Simulation summary

| Crystal | Space group | Case | Method | Remark | Result | experiment |
|---|---|---|---|---|---|---|
| AsGaInSb | Ima2, No. 46 | - | PBEsol | - | energy relative to the Pmm2 order 1.589 meV/atom | - |
| Al<sub>5</sub>CoCu<sub>3</sub> | P2/m, No. 10 | at 4 GPa | PW91 | - | density of states within about 0.2 eV of the Fermi level 0.425 states/eV per atom; spin polarisation near the Fermi level -3.78 % | - |
| AgSeSnTe | R3m, No. 160 | - | PBE+D3(BJ) | doubtful | density of states within about 0.2 eV of the Fermi level 0.295 states/eV per atom | - |
| CuTi | P6<sub>3</sub>/mmc, No. 194 | - | r2SCAN | - | density of states within about 0.2 eV of the Fermi level 1.056 states/eV per atom; mean Fermi velocity 3.067 10⁵ m/s | - |
| In2GaAlSe6 | Cm | - | HSE06@PBE | - | theoretical smallest direct gap 1.212 eV | - |
| GeMnN<sub>2</sub> | P3m1, No. 156 | - | HSEsol | not the ground state | largest spin moment on one atom 4.255 μB | GeMnN2 (phase not stated): ordered moment 4.8 μB (for Mn, 4.2 K) |
| rutile-type O<sub>2</sub>Ru | - | at 6 GPa | PBEsol | - | density of states within about 0.2 eV of the Fermi level 0.543 states/eV per atom | - |
| Ca<sub>2</sub>O<sub>6</sub>SnTi | P4/mmm, No. 123 | - | PET-OMat-S (machine-learned potential) | - | volume 12.6 Å³ per atom | - |
| Bi<sub>3</sub>InSSeTe<sub>4</sub> | - | freestanding sheet | PBE+D3 | doubtful | electron affinity 4.58 eV | - |
| Bh CoPt | P-6m2 | - | EAM (force field) | - | bulk modulus 242 GPa | - |
| NiPdSi<sub>2</sub> | Pmc2<sub>1</sub>, No. 26 | +2% uniaxial strain along [001], other dimensions held | PBEsol | - | density of states within about 0.2 eV of the Fermi level 0.285 states/eV per atom; uniaxial stress, positive in tension 5.441 GPa | - |
| Mo<sub>3</sub>N<sub>2</sub>Ti | Imm2, No. 44 | - | PBEsol | - | longest distance from Mo to its first shell of neighbours 2.116 Å | - |
| Pb<sub>5</sub>SeTe<sub>4</sub> | R-3m, No. 166 | -3% uniaxial strain along [11-20] | PBEsol | doubtful: the gap is so narrow that the bands may be inverted | hole mass (harmonic mean over directions) 0.098 m_e | - |
| Al<sub>2</sub>GaInO<sub>6</sub> | R3, No. 146 | +1% biaxial strain in the (0001) plane | PBE+D3 | - | volume 10.1 Å³ per atom | - |
| Cl<sub>4</sub>Sn | P2/c, No. 13 | - | PBE+D3(BJ) | - | mean electron effective mass 0.76 electron masses | - |
| Cs2AgSbCl6 double perovskite | Fm-3m | - | PBEsol | - | lattice constant a 10.57 Å; density 3.987 g/cm³; mean distance to the nearest neighbour 2.859 Å; shortest distance from Cs to its first shell of neighbours 3.736 Å; longest distance from Cs to its first shell of neighbours 3.736 Å | a = 10.664 Å (213 K, diffraction) |
| Fe5Rh4Ir | P4/m | - | SCAN | doubtful: it includes the strain energy of another functional's geometry | formation energy -0.22 eV per atom | - |
| Co6HfZr2Si6 | C2/m | +3% biaxial strain in the (100) plane | PBE | - | longest distance from Co to its first shell of neighbours 2.266 Å; strain normal to the (100) plane -2.412 % | - |
| GeSi | P6<sub>3</sub>/mmc, No. 194 | - | PBE | - | density of states within about 0.2 eV of the Fermi level 0.371 states/eV per atom; energy relative to the I-4m2 structure 29.75 meV/atom | - |
| HfZrO4 | P-4m2 | - | PBE | - | volume 11.4 Å³ per atom | - |
| Ba<sub>2</sub>HgO<sub>4</sub>Zn | P4/mmm, No. 123 | +2% biaxial strain in the (001) plane | r2SCAN | - | theoretical smallest direct gap 1.473 eV | - |
| Si | I-43m, No. 217 | at 1 GPa | PBE0@PBE | - | theoretical band gap 2.49 eV | Si (diamond cubic, Fd-3m) at ambient pressure: band gap 1.17 eV (0 K, literature experimental gap versus temperature) |
| AlBiO<sub>3</sub> | R-3c, No. 167 | - | PBE | - | density 8.518 g/cm³; mean distance to the nearest neighbour 2.024 Å; lattice constant a 5.415 Å; lattice constant c 13.08 Å; mean distance from the Bi site to its 3 nearest neighbours 2.391 Å | AlBiO3 (perovskite, R3c): density 8.201 g/cm³ (from unit-cell volume) |
| Ge<sub>3</sub>Si<sub>2</sub>Sn | C222, No. 21 | +2% biaxial strain in the (001) plane, other dimensions held | HSE06@PBE | - | theoretical band gap 0.70 eV | - |
| SeTeV | P3m1, No. 156 | - | PBE+D3(BJ) | - | density of states within about 0.4 eV of the Fermi level 0.588 states/eV per atom; spin polarisation near the Fermi level -21.45 %; largest spin moment on one atom 0.854 μB | - |
| Nb<sub>2</sub>O<sub>6</sub>PbSr | P4/mmm, No. 123 | +3% biaxial strain in the (001) plane, other dimensions held | optB88-vdW | - | theoretical band gap 0.00 eV | - |
| wurtzite GaP | - | - | r2SCAN+D3(BJ)-ATM | - | hole mass (harmonic mean over directions) 0.288 m_e | GaP (F-43m): hole mass 0.6 m_e (single value) |
| monoclinic CoGe | - | -1.2% biaxial strain in the (001) plane | PBEsol | - | density of states within about 0.2 eV of the Fermi level 0.541 states/eV per atom; energy relative to the unstrained cell 4.009 meV/atom; mean in-plane stress, positive in tension -4.051 GPa | - |
| CGeOSn | P3m1, No. 156 | - | SevenNet-0 (machine-learned potential) | - | lowest optical phonon at the zone centre (negative if imaginary) 28.55 cm⁻¹ | - |
| Al<sub>3</sub>GaSb<sub>4</sub> | P-43m, No. 215 | -1% biaxial strain in the (001) plane | PBEsol | - | volume 28.8 Å³ per atom | - |
| Al<sub>5</sub>GaSb<sub>6</sub> | Pm, No. 6 | +2.25% shear strain between [010] and [100] | PBEsol | - | mean distance to the nearest neighbour 2.658 Å; shortest distance from Sb to its first shell of neighbours 2.651 Å; longest distance from Sb to its first shell of neighbours 2.681 Å | - |
| TiPI | P3m1 | - | vdW-DF2 | - | volume 28.1 Å³ per atom | - |